Computed values

crystal & symmetry & case & theory & result & experiment \\
\hline
BaMgPBr & P3m1 & - & r²SCAN+rVV10 & magnetic moment 0.00 μB per atom & - \\
Pd2OBr2 & I41/amd & - & a calculation of effective masses (r²SCAN on HSE06+D3's structure, without spin-orbit coupling) & avg. m$_h$* 1.07 m₀; electron DOS mass 3.76 m₀; minimum directional electron effective mass 0.72 m₀; effective electron mass m$_n$* in the direction of largest mass 2.62 m₀; energy of the next band above the CBM at the same k-point, relative to the CBM 0.88 eV; DOS effective mass m$_d$* for holes 1.72 m₀ & - \\
silver metaphosphate & P2$_1$2$_1$2$_1$ & - & r²SCAN+rVV10 & highest value of the Brillouin figure n⁷p²/(ρv) 780 10⁻⁹ m² s/kg & - \\
LiMg2Pt2 & Immm & - & PBEsol & phonon contribution to the resistivity at T = 300 K along the best-conducting axis 5.36 μΩ-cm; ratio of the largest to the smallest principal resistivity 1.20; phonon contribution to the electrical resistivity at 77 K (Ziman formula) 1.05 μΩ-cm; temperature coefficient of the phonon-limited resistivity at 300 K 0.364 % per K; τ$_{Drude}$(300 K) 24.7 fs; PBEsol plasma energy 5.76 eV & - \\
CaHg$_2$ & P6/mmm & - & r²SCAN+rVV10 & theoretical bandgap 0.00 eV & - \\
K2NaAlF6 & Fm-3m & - & r²SCAN+rVV10 & theoretical smallest valence-to-conduction band separation at the same k-point 8.24 eV & - \\
NaBaRh4As4 & Cmmm & - & r²SCAN+rVV10, from the optical spectrum & free-carrier plasma frequency ω$_p$ 3.28 eV & - \\
CuAuH$_2$S$_2$ & P2/c & - & HSE06 & theoretical bandgap 2.40 eV & - \\
PdBi$_2$ & Pa-3 & - & linear response in PBEsol & electron-phonon coupling constant 0.46 & PdBi2 (alpha, monoclinic centrosymmetric, C2/m): electron–phonon coupling constant = 0.54 (single crystal, by McMillan's formula, heat capacity with McMillan analysis) \\
DyWN$_2$ & C2/m & - & PBEsol, Reuss's bound at 300 K & B$_R$ (300 K, PBEsol) 248 GPa & - \\
cesium germanium bromide & P4mm & - & r²SCAN+rVV10 with independent particles and r²SCAN+rVV10's gap, where absorption reaches 1 per μm & optical absorption edge taken at α = 1 μm⁻¹ 0.80 eV & - \\
Cs$_3$Sc$_3$Hf$_2$S$_{10}$ & Cm & - & r²SCAN & ε$_∞$ 5.10 & - \\
ScZrN$_2$ & R-3m & - & r²SCAN & photon-energy span of the optically clear window above the lowest-lying plasmon mode 0.35 eV; width of the photon-energy interval showing hyperbolic behaviour 0.00 eV; metric chroma (C*) 71; L* 77; CIE a* 23; color coordinate b* 68 & - \\
LiV$_2$ReO$_9$ & P4/n & compare: mixture & RPBE & RPBE equilibrium volume 20.90 Å³ per atom; RPBE enthalpy of formation ΔH$_f$ at 0 K -2.028 eV/atom & - \\
ScInSi$_2$Se$_6$ & R3 & - & r²SCAN+rVV10 & average volume per atom 24.7 Å³ per atom & - \\
NaLiPtIn & F-43m & - & a learned potential, on a structure that the potential relaxed and DFT didn't & mean atomic volume of the structure optimised with a machine-learned potential and not with DFT 17.45 Å³ per atom; MLIP formation energy (MLIP-relaxed structure, no DFT relaxation) -0.333 eV/atom; MLP-predicted formation energy with respect to competing phases for a structure relaxed by the MLP only, without DFT 114 meV/atom & - \\